First-principles data

Within rVV10, InPbAsI2 (P-6m2) is found to have a lowest q = 0 optical phonon frequency ν_opt (minus sign if imaginary) of -102.8 cm⁻¹.

CsSnI2Br perovskite (P4/mmm, no. 123) (+1.5% [100] uniaxial strain, lateral dimensions fixed) was studied in PBE, where its calculated E_gap equals 0.18 eV. In the lab, unstrained CsSnI2Br (phase not stated) shows an optical gap of 1.37 eV (Tauc plot).

Within PBE, Ba2RuNbO6 (P4/mmm, no. 123) is found to have an electronic DOS in a window of about ±0.2 eV centered on the Fermi energy of 0.258 states/eV per atom, a spin polarization near the Fermi level of -41.41 % and a maximum local spin moment of 0.955 μB.

In2GaP3 (I-4m2) was studied in PBE, where its formation energy per atom equals -0.27 eV atom⁻¹.

B2Al4N3Sb3 (P3m1, no. 156) was studied in LDA (remark: doubtful: it includes the strain energy of another functional's geometry), where its formation energy per atom equals -0.17 eV atom⁻¹.

rhombohedral Al4C3 ((0001) biaxial strain, ε = -1.6%) was studied in GLLB-SC, where its effective mass of electrons equals 0.38 m0.

Within r²SCAN, GaAl2As2P (P3m1, no. 156) is found to have a B0 of 80 GPa.

rock-salt CdS was studied in PET-OMat-S (machine-learned potential), where its longitudinal sound speed in the polycrystalline material equals 4.362 km s⁻¹, its S-wave velocity of the polycrystalline material equals 2.382 km s⁻¹ and its Debye temperature from elastic constants equals 287.4 K. In experiments on CdS (P63mc), the longitudinal speed of sound is 4.47 km/s and the Debye temperature is 215 K (from elastic constants, low-temperature limit, T = 0). In experiments on CdS (hexagonal, class 6mm, P63mc), the transverse speed of sound is 1800 m/s (piezoelectrically stiffened shear mode v4D).

Pb2TiSnO6 (P4/mmm) was studied in PBE, where its crystal density equals 8.470 g/cm3, its mean nearest-neighbour distance equals 2.165 Å, its lattice constant a equals 5.713 Å, its cell parameter along the c axis equals 4.066 Å and its Pb-site bond length averaged over the 12 nearest neighbours equals 2.863 Å.

Within PET-OMAD-S+D3(BJ) (machine-learned potential), MgPbO3 (R-3, no. 148) (at 5 GPa) is found to have a mean atomic volume of 11.6 Å³/atom.

HfZr2TiO8 (Pm) (-1.5% biaxial strain in the (100) plane) was studied in PET-OMat-S+D3(BJ) (machine-learned potential), where its E(ε) − E(0) equals 5.785 meV atom⁻¹ and its average in-plane normal stress (+ tensile, − compressive) equals -5.617 GPa.

Cu4In3GaO8 (P2/m) was studied in PBEsol, where its formation energy per atom equals -1.22 eV atom⁻¹.

BaPI (Cc, no. 9) ((100) biaxial strain, ε = +2.4%) was studied in HSE06@PBE, where its calculated minimum vertical band gap equals 0.970 eV.

MgGeAs2 (Pna21) was studied in PET-OMat-S+D3(BJ) (machine-learned potential), where its lowest q = 0 optical phonon frequency ν_opt (minus sign if imaginary) equals 47.45 cm⁻¹.

Within PBEsol, hexagonal ZnTe (P63mc, no. 186) is found to have a lattice constant a of 4.281 Å, a cell parameter along the c axis of 7.045 Å, a crystal density of 5.732 g/cm3, a mean nearest-neighbour distance of 2.627 Å, a shortest bond length from Te to its first coordination sphere of 2.627 Å and a longest center-to-vertex distance in the Te coordination polyhedron of 2.632 Å. In the lab, ZnTe (P63mc) shows a = 4.31, c = 7.09 Å (hexagonal high-temperature form, high-temperature form, above 430 C). In the lab, ZnTe (cubic, F-43m) shows a density of 5.636 g/cm³ (single crystal, 298 K).

Cu2GeSe3 (Cc, no. 9) was studied in PBEsol, where its lattice constant a equals 6.758 Å, its b-axis length equals 11.76 Å, its cell parameter along the c axis equals 6.807 Å, its crystal density equals 5.678 g/cm3, its mean nearest-neighbour distance equals 2.377 Å and its lattice angle β of the conventional cell equals 109.3 °. When Cu2GeSe3 (Cc) is measured, a = 6.77, b = 11.862, c = 6.771 Å (single crystal, 293 K, single-crystal X-ray diffraction, on the paper's own axes). When Cu2GeSe3 (tetragonal) is measured, the density is 5.57 g/cm³ (experimental, not X-ray).